{"compound": "AgPbBr3", "space_group": "No. 6", "method": "MACE-MPA-0 (machine-learned potential)", "volume [Å^3/atom]": 39}
{"compound": "LiAgB2S4", "space_group": "No. 82", "method": "r2SCAN", "volume [Å^3/atom]": 16}
{"compound": "YSeO", "space_group": "No. 64", "method": "BLYP", "volume [Å^3/atom]": 19}
{"compound": "lutetium orthoniobate", "space_group": "No. 63", "method": "MACE-MPA-0 (machine-learned potential)", "volume [Å^3/atom]": 16}
{"compound": "Ba3Lu4O9", "space_group": "No. 146", "method": "MACE-MPA-0+D3(BJ) (machine-learned potential)", "volume [Å^3/atom]": 16, "measured": "volume = 16.24 Å³/atom (diffraction)"}
{"compound": "Zr2CN", "space_group": "Pmma", "method": "PET-OMat-S (machine-learned potential)", "volume [Å^3/atom]": 13}
{"compound": "CaScZn4", "space_group": "No. 47", "method": "TM", "volume [Å^3/atom]": 18}
{"compound": "YNi4Ga", "space_group": "No. 65", "method": "PET-OMat-S (machine-learned potential)", "volume [Å^3/atom]": 14}
{"compound": "WVSi2", "space_group": "No. 99", "method": "AM05", "volume [Å^3/atom]": 13}
{"compound": "NbNi2Zn", "space_group": "No. 123", "method": "SCAN", "volume [Å^3/atom]": 13}
{"compound": "niggliite (PtSn)", "system": "-0.75% biaxial strain in the (0001) plane", "method": "PET-OMat-S (machine-learned potential)", "volume [Å^3/atom]": 21, "measured": "unstrained PtSn (P63/mmc): volume = 19.78 Å³/atom (diffraction)"}
{"compound": "Ta2Si3C4Ge", "space_group": "No. 119", "system": "-1.5% biaxial strain in the (110) plane", "method": "PBEsol", "volume [Å^3/atom]": 13}